Formula, Symmetry, System, Theory, Remark, Result, expt.
Cs5TeCl4, I4/m, -, HSE06, -, calculated E_gap 1.8 eV, -
Th2(CN2)N2, P-3m1, -, r2SCAN, -, magnetic moment 0.0 μB per atom, -
rhombohedral Pb3(PO4)2, -, -, r2SCAN, -, crystal density 7.62 g/cm3; energy above the convex hull of competing phases 15 meV atom⁻¹; atomisation energy per atom 4.97 eV/atom, "Pb3(PO4)2 (low-temperature monoclinic, C2/c): density 7.38 g/cm³ (single crystal, directly measured density)"
SrOsO5, Pbcm, -, r2SCAN+rVV10, -, crystal density 5.92 g/cm3; energy above the convex hull of competing phases 34 meV atom⁻¹; atomisation energy per atom 5.26 eV/atom, -
"B-doped 4H-SiC (N_B = 10^18 cm⁻³, T_growth = 1600 °C, anion share = 1)", -, -, VASP (PBEsol with hybrid band edges), -, log10 hole carrier concentration (cm-3) 15.86; dopant chemical potential relative to saturation -0.397 eV, -
ReIr, Pmma, (101) face, PBE, -, work function Φ 4.8 eV, -
PuIr4B4, P42/n, -, r2SCAN, -, largest atomic magnetic moment 4.80 μ_B; volume magnetization μ_0M 0.00 T; magnitude of the spin polarization at the Fermi level 0.0 %; energy change from FM to the most stable non-FM ordering -5 meV per magnetic atom, -
Li-doped CdTe (10^20.7 cm⁻³) grown at 1000 °C with an anion share of 0.98, -, -, our DFT code (r2SCAN), -, log10 hole carrier concentration (cm-3) 20.26; acceptor transition level relative to the VBM 0.0498 eV; log10 of the solubility limit in cm⁻³ 21.39; dopant chemical potential relative to saturation -0.120 eV, -
rhombohedral BiI3, R-3, (01-15) surface, optB86b-vdW, -, γ_surf 0.2 J/m^2, -
Rh3In4Ge3, R-3m, (10-11) face, RPBE, -, carbon adsorption energy calculated with the RPBE functional 3.48 eV; E_ads of CH3 (RPBE) 0.96 eV; RPBE ΔΔE_ads (C − CH3) 2.52 eV, -
Ba-doped GaN, -, -, VASP (PBE+U), -, defect energy level relative to the valence band maximum 1.216 eV; hole capture barrier 0.321 eV; temperature of the DLTS peak maximum 579 K; radiative electron capture coefficient 0.0803 10⁻¹³ cm³/s, -
ordered AlSb0.5As0.5, I-42d, -, r2SCAN+D4, -, magnetic moment 0.0 μB per atom, -
ordered LaI1.5Br1.5, P-6, -, r2SCAN+rVV10, -, crystal density 5.38 g/cm3; energy above the convex hull of competing phases 10 meV atom⁻¹; atomisation energy per atom 4.18 eV/atom, -
HAsO2, Iba2, -, r2SCAN, -, ε_elec from r2SCAN 3.26, -
BaZr2SeS3, I4/mmm, (001) face, r2SCAN+rVV10, -, γ_surf 0.4 J/m^2, -
α-Ga2O3, R-3c, -, r2SCAN+rVV10, -, mean atomic volume 10 Å^3/atom, "Ga2O3 (C2/m): volume 10.44 Å³/atom (273 K, diffraction)"
"CuGaO2, doped with 10^19.75 cm⁻³ Na, grown at 1100 °C with anion share 1 and copper share 0 and 10^−2 bar of hydrogen, annealed at 400 °C", -, -, our DFT code (r2SCAN), "hydrogen from H2 or its compound with the anion, whichever gives it the lower chemical potential", log10 hole carrier concentration (cm-3) 20.17; log10 of the solubility limit in cm⁻³ 20.49; dopant chemical potential relative to saturation -0.214 eV, -
KSnCl3, Pnma, -, HSE06, -, calculated E_gap 3.9 eV, -
ThNF, F-43m, -, r2SCAN, -, elastic shear modulus 73.9 GPa; Young's modulus E 194 GPa, -
GeNF, R-3m, -, HSE06, -, calculated E_gap 4.8 eV, -
GaZrS, P4/nmm, -, r2SCAN+rVV10, -, mean atomic volume 18 Å^3/atom, -
Pt5Cu3Zn2, R-3m, -, r2SCAN, -, mean atomic volume 14 Å^3/atom, -
BaY4In3Sn2, P4/mmm, -, PBE, -, E_f -0.5 eV/atom, -
K2BaCe2As4, R-3m, (0001) face, r2SCAN+rVV10, -, γ_surf 0.1 J/m^2, -